Simulation summary

At the DFT (PBEsol) level, Cs₂Pt₃S₂Se₂ (space group Fmm2, orthorhombic) (biaxial ε∥ = -1%, (001) plane) shows an average volume per atom of 27.3 Å³/atom.

At the HSE06@PBE level, a 2D sheet of WSSe shows a calculated band gap of 2.22 eV.

According to HSE06@PBE, AuAlAsI (space group R3m, rhombohedral) ((0001) in-plane biaxial strain of +1.6%, no out-of-plane cell relaxation) has a calculated band gap of 1.56 eV.

At the HSE06@PBE level, ordered K₀.₂₅Cs₀.₇₅Br₀.₂₅I₀.₂₅Cl₀.₅ (space group P4/mmm, tetragonal) shows a calculated band gap of 5.13 eV.

At the PBE+D3(BJ) level, TlIn2P3 (space group P3m1) (remark: doubtful) shows an isotropic shear modulus μ (Hill approximation) of 26.78 GPa, a Hill Young's modulus EH of 69.92 GPa, an elastic stiffness c11 of 101.9 GPa, an elastic stiffness c12 of 44.12 GPa, an elastic stiffness c13 of 33.85 GPa and an elastic stiffness c33 of 111.5 GPa.

According to DFT (PBEsol), HfTiCr2N4 (space group P2/m) has a density of states within about 0.2 eV of the Fermi energy of 0.242 states/eV per atom, a spin polarisation of the electronic states near the Fermi level of -66.69 % and a largest single-site spin moment (m_max) of 2.234 μB.

At the PBE+D4 level, AuCu₂I₃ (space group P3m1, trigonal) (uniaxial [112̄0] strain of +2.4%) shows a hole effective mass (harmonic mean over directions) of 0.318 m_e, a strain energy of 1.400 meV atom⁻¹ and an axial stress under uniaxial loading (tensile positive) of 0.629 GPa.

According to DFT (PBEsol), Ta₂S₅ (space group Cmmm, orthorhombic) has a wavenumber of the lowest-lying optical phonon at the Brillouin zone centre (negative if imaginary) of -105.7 cm^-1.

According to AM05, Hf₂Zr₃TaN₆ (space group P3m1, trigonal) has an average volume per atom of 11.4 Å³/atom.

According to MACE-MPA-0 (machine-learned potential), TiMoRu6 (space group P-6m2) has an isotropic shear modulus μ (Hill approximation) of 110.5 GPa, a Hill Young's modulus EH of 291.4 GPa, an elastic stiffness c11 of 416.2 GPa, an elastic stiffness c12 of 185.7 GPa, an elastic stiffness c13 of 184.9 GPa and an elastic stiffness c33 of 462.7 GPa.

According to DFT (PBEsol), LaNbO₄ (space group P4̄m2, tetragonal) has an average volume per atom of 12.4 Å³/atom. When LaNbO4 (C2/c) is measured, the volume is 13.95 Å³/atom (diffraction).

According to DFT (PBEsol), Ba2ZrTiO6 (space group P4/mmm) (at 16 GPa) has a calculated band gap of 2.33 eV. Measurements on Ba2ZrTiO6 (alloy, Pm-3m) at ambient pressure find a band gap of 3.3 eV (diffuse reflectance).

According to DFT (PBEsol), Fe9Co5Ni2 (space group P4/mmm) (-1.2% uniaxial strain along [100]) has an average volume per atom of 11.0 Å³/atom.

According to AM05, ordered Mg₀.₂₅Zn₀.₇₅Se (space group P3m1, trigonal) has a calculated Eg (direct) of 1.446 eV.

At the MACE-MPA-0 (machine-learned potential) level, Al₂InN₃ (space group Cmc2₁, orthorhombic) (biaxial ε∥ = +3%, (001) plane) (remark: without LO-TO splitting) shows a highest-frequency Γ mode without LO–TO splitting of 671 cm^-1.

According to PBE+U, Cs₃Mg₂MnF₉ (space group P6₃/mmc, hexagonal) has a formation energy per atom of -3.34 eV per atom.

At the PBE0 level, Sc₄InAlN₆ (space group C2/m, monoclinic) (uniaxial ε_[001] = +2%, ε⊥ = 0) shows a calculated band gap of 2.71 eV.

According to PET-OMat-S (machine-learned potential), ordered InP₀.₅As₀.₅ (space group P4̄m2, tetragonal) (uniaxial ε_[001] = +2.25%, ε⊥ = 0) has a wavenumber of the lowest-lying optical phonon at the Brillouin zone centre (negative if imaginary) of 61.52 cm^-1.

At the DFT (PBEsol) level, half-Heusler TiPtSn (space group F-43m) (-1.5% biaxial strain in the (001) plane) (remark: without LO-TO splitting) shows a highest-frequency Γ mode without LO–TO splitting of 230 cm^-1.

According to PBE+D3(BJ), NaSbBr₂Cl₂ (space group Pm, monoclinic) (biaxial ε∥ = +1%, (100) plane) has a distance from Cl to its farthest first-shell neighbor of 2.922 Å and a perpendicular strain ε⊥ along the (100) normal of -0.933 %.

According to PET-OMAD-S+D3(BJ) (machine-learned potential), ordered Hf₀.₅Zr₀.₅Cl₄ (space group P2, monoclinic) has a formation energy per atom of -1.92 eV per atom.

According to rVV10, Ge2Ga2Te5 (space group P-3m1) (at 1 GPa) has a relative change in volume ΔV/V0 of -2.594 %.

At the r2SCAN+rVV10 level, tungstenite (WS₂) (space group P6₃/mmc, hexagonal) shows a wavenumber of the lowest-lying optical phonon at the Brillouin zone centre (negative if imaginary) of 25.18 cm^-1.

According to rigid-ion Morse (force field), inverse spinel Mg2SnO4 (space group Imma) has an average volume per atom of 11.6 Å³/atom.